DFT results

| Compound | Space group | System | experiment | Theory | Result |
|---|---|---|---|---|---|
| Hf2TiSi6 | C222, orthorhombic | - | - | PBEsol | lowest Γ-point phonon frequency excluding acoustic modes (imaginary reported as negative) 107.3 1/cm; electron-phonon interaction constant lambda 0.379; average distance an electron travels between collisions at 300 K 8.453 nm |
| ZnSiS3 | R-3, rhombohedral | - | - | vdW-DF-C09 | lowest Γ-point phonon frequency excluding acoustic modes (imaginary reported as negative) -35.09 1/cm |
| Mg2GeO4 | Imma | +2% uniaxial strain along [001], other dimensions held | - | PBEsol | lowest Γ-point phonon frequency excluding acoustic modes (imaginary reported as negative) 149.0 1/cm |
| MgTiAuPd | F-43m | - | - | PBEsol | lowest Γ-point phonon frequency excluding acoustic modes (imaginary reported as negative) 71.76 1/cm |
| SnS2 | P42/nmc, tetragonal | - | SnS2 (P-3m1): thermal conductivity 3.45 W/(m K) (nanostructure, 16 nm, in the basal plane, 295 K, microfabricated thermoelectric measurement platform) | rev-vdW-DF2 | lowest Γ-point phonon frequency excluding acoustic modes (imaginary reported as negative) 38.81 1/cm; mean phonon thermal conductivity κph at a temperature of 300 K 7.693 W/m·K; κph(300 K) perpendicular to the c axis 11.16 W/m·K; c-axis lattice thermal conductivity at 300 K 0.750 W/m·K; mean phonon thermal conductivity κph at 300 K, excluding phonon-isotope scattering 7.902 W/m·K |
| Au2HgSiS3Te | Cm, monoclinic | +0.75% biaxial strain in the (001) plane | - | PBEsol | lowest Γ-point phonon frequency excluding acoustic modes (imaginary reported as negative) 10.38 1/cm |
| PbGeTe4 | I422, tetragonal | -0.5% biaxial strain in the (001) plane | - | MACE-MPA-0 (machine-learned potential) | lowest Γ-point phonon frequency excluding acoustic modes (imaginary reported as negative) -97.03 1/cm |
| Ti2TaMoNb2C6 | C2, monoclinic | -0.5% biaxial strain in the (001) plane | - | PET-MAD-S 1.6 (machine-learned potential) | lowest Γ-point phonon frequency excluding acoustic modes (imaginary reported as negative) 90.37 1/cm |